Simulation summary

We ran r2SCAN+U on Ba2CuO3 in Immm and found that its heat of formation is -2.25 eV per atom.

When KN6Zr5 in P-3m1 is calculated with r2SCAN, the heat of formation is -1.73 eV per atom.

We ran r2SCAN on Al3CuPd in Cmcm and found that its heat of formation is -0.52 eV per atom.

We ran r2SCAN+rVV10 on InV3O9 in C2/m and found that its heat of formation is -2.42 eV per atom.

When C4CdN8Zn3 in C2 is calculated with r2SCAN+rVV10, the heat of formation is -0.11 eV per atom.

When BaGeSi in Pmn21 is calculated with r2SCAN, the heat of formation is -0.54 eV per atom.

We ran r2SCAN on Pd9Sb9Ti7 in C2 and found that its heat of formation is -0.53 eV per atom.

When BeSe4Zn3 in P-43m is calculated with B3LYP, the heat of formation is -0.92 eV per atom.

We ran revTPSS on LaCo2B2 in I4/mmm and found that its heat of formation is -0.48 eV per atom.

When AsMgPSn in I212121 is calculated with r2SCAN+rVV10, the heat of formation is -0.40 eV per atom.

When Li2NiSn in F-43m is calculated with r2SCAN, the heat of formation is -0.32 eV per atom.

When half-Heusler FeTeTi is calculated with r2SCAN+rVV10, the heat of formation is -0.44 eV per atom.

When Fe3Ni in P4/mmm is calculated with r2SCAN, the heat of formation is -0.04 eV per atom.

When BiCu2NaPdZn in Cm is calculated with r2SCAN, the heat of formation is -0.16 eV per atom.

We ran r2SCAN on MoSi3Tc4 in C2/m and found that its heat of formation is -0.41 eV per atom.

We ran HSEsol on ferroelectric perovskite cadmium titanate in Pna21 and found that its heat of formation is -2.44 eV per atom. Experimentally, CdTiO3 (R-3) has a formation enthalpy of -1231 kJ/mol, or -2.551 eV/atom (298 K, Barin's thermochemical tables).

We ran HSE06 on La2InGaO6 in P21/c and found that its heat of formation is -2.68 eV per atom.

We ran r2SCAN on copper germanide (Cu3Ge) in Fm-3m and found that its heat of formation is 0.07 eV per atom.

When Cu2O4Zn in I41/a is calculated with r2SCAN+U, the heat of formation is -0.94 eV per atom.

When K4ORb2 in I4/mmm is calculated with r2SCAN, the heat of formation is -0.48 eV per atom.

When IrRh2 in P63/mmc is calculated with PBEsol, the heat of formation is 0.01 eV per atom.

We ran HSE06 on Zn4SiAs4 in P-43m and found that its heat of formation is -0.06 eV per atom.

We ran r2SCAN+U on AlO16V7 in C2/c and found that its heat of formation is -2.53 eV per atom.

We ran r2SCAN on CsHf2LaNi3Te6 in P31m and found that its heat of formation is -0.97 eV per atom.